[DFT-PBE] layered LiNiO2 in R-3m, under biaxial strain of +3.6% in the (0001) plane, other dimensions fixed: magnetization M = 0.2 μB per atom
[PBE+U] BaFe2Cr2O8 in R-3: magnetization M = 0.0 μB per atom
[WC] trigonal EuAl2Si2 in P-3m1: magnetization M = 1.4 μB per atom [measured: saturation moment per atom 1.4 μB (single crystal, in a saturating field, 2 K, SQUID magnetisation)]
[PBE+U] hexagonal Bi4MnO8 in P6_3mc: magnetization M = 0.3 μB per atom
[DFT-PBEsol] V2TaCrC4 in C2/m: magnetization M = 0.1 μB per atom
[PBE+U] monoclinic NaMn4O8 in C2/m: magnetization M = 1.0 μB per atom
[DFT-r2SCAN] NaNiTiO4 in Imma: magnetization M = 0.1 μB per atom
[DFT-PBE] monoclinic Ni3CdGe4O8 in Pm (remark: not the ground state): magnetization M = 0.4 μB per atom